First-principles data

Boltzmann equation in PET-MAD, on a structure that the potential relaxed and DFT didn't gives BaSrLa<sub>2</sub>Ga<sub>2</sub>O<sub>8</sub> (space group P2<sub>1</sub>, #4) (temperature: 300) a κ<sub>C</sub>/(κ<sub>P</sub> + κ<sub>C</sub>) at 300 K (phonon BTE, ML potential) of 44.29 %, a 4-phonon scattering normalised by total scattering for heat-transporting modes at 300 K (phonon Boltzmann equation, MLFF) of 9.6 %, a MLIP-BTE mean free path Λ<sub>50</sub> at 50% thermal conductivity accumulation at 300 K of 8.1 nm, a lattice thermal conductivity along the a axis at 300 K from the Boltzmann transport equation with a machine learning interatomic potential of 1.21 W m-1 K-1, a b-axis lattice thermal conductivity at 300 K (machine-learned interatomic potential, phonon BTE) of 1.11 W m-1 K-1 and a MLIP-based BTE lattice thermal conductivity along c at 300 K of 1.50 W m-1 K-1.
r²SCAN predicts that Zr4O5F (space group P-42m) has a bulk modulus B<sub>0</sub> of 227 GPa.
r²SCAN+rVV10 predicts that MgSe (magnesium selenide) (space group P6<sub>3</sub>/mmc, #194) has a shear modulus of elasticity of 17.8 GPa and an elastic modulus (E) of 48.3 GPa.
r²SCAN's harmonic phonons, and in part a learned potential's expansion of a structure that it relaxed and DFT didn't gives CaAl2C2 (space group P-3m1) a zero-point renormalisation (ZPR) of the bandgap using r2SCAN phonons of -134 meV, a vibrational correction to the static bandgap at 300 K from r2SCAN lattice dynamics of -152 meV and a slope of E<sub>g</sub>(T) near 300 K with phonons from r2SCAN of -0.140 meV/K.
r²SCAN gives ZrW<sub>2</sub>O<sub>8</sub> (zirconium tungstate) (space group P-3m1, #164) a cell volume per atom of 16.8 A^3/atom. Experiment gives ZrW2O8 (P213) a volume of 17.44 Å³/atom (diffraction).
r²SCAN predicts that Li<sub>2</sub>Ba<sub>4</sub>SrGa<sub>2</sub>P<sub>4</sub>H<sub>2</sub>S<sub>2</sub> (space group Pc, #7) has a cell volume per atom of 24.4 A^3/atom.
r²SCAN+U with independent particles and r²SCAN+U's gap predicts that SmCuO<sub>3</sub> (space group Pnma, #62) has a variation of the optical absorption onset with polarisation of 0.13 eV, an ion-clamped dielectric constant within the independent-particle approximation (IPA) of 9.71, an optical absorption coefficient α at 589 nm of 26.50 per μm and a theoretical maximum solar cell efficiency for a film 50 nm thick of 7.4 %.
r²SCAN predicts that the (001) surface of BaPtSi<sub>3</sub> (space group I4mm, #107) has a surface energy σ of 0.96 J/m^2.
r²SCAN gives Ag<sub>2</sub>Al<sub>2</sub>Se<sub>3</sub>S (space group C2, #5) a bulk modulus B<sub>0</sub> of 57 GPa.
r²SCAN+DMFT at 600 K gives AlMo(BO<sub>3</sub>)<sub>2</sub> (space group R-3, #148) (double counting: following, kelvin: 600) a magnetic-ion share of the DMFT DOS at the gap edge where that share is smaller (0 if gapless or if a wide band sets the gap) of 86 %.
r²SCAN+U predicts that NaCuF<sub>2</sub> (space group R-3m, #166) has a net spin moment of 0.00 Bohr magnetons per atom.
r²SCAN+rVV10 predicts that CoAsTe (space group P2<sub>1</sub>3, #198) has a shear modulus of elasticity of 96 GPa and an elastic modulus (E) of 227 GPa.
r²SCAN+rVV10 gives ZrNbRu<sub>4</sub>InSn (space group P4/mmm, #123) a net spin moment of 0.00 Bohr magnetons per atom.
r²SCAN+rVV10 predicts that NbNOF6 (space group I213) has a heat of formation of -2.48 eV per atom.
r²SCAN+rVV10 predicts that Hf<sub>2</sub>Au<sub>3</sub> (space group I4/mmm, #139) has a current spin polarization P (majority minus minority) of 0.00 %, a √⟨v_F²⟩ of 3.54 10⁵ m/s, a lowest Drude plasma frequency in any crystal direction of 2.06 eV, a ρ<sub>0λ</sub> of 17.1 10⁻¹⁶ Ω m², a minimum ρλ over the transport axes of 13.3 10⁻¹⁶ Ω m² and a resistivity–mean free path product along the least favorable axis of 39.8 10⁻¹⁶ Ω m².
r²SCAN+rVV10 gives paraelectric barium monoaluminate a density of 4.11 g/cm^3, an energy relative to competing phases of -13 meV/atom and a cohesive energy (E<sub>coh</sub>) of 6.38 eV per atom. In the lab, BaAl2O4 (P63) shows a density of 3.99 g/cm³.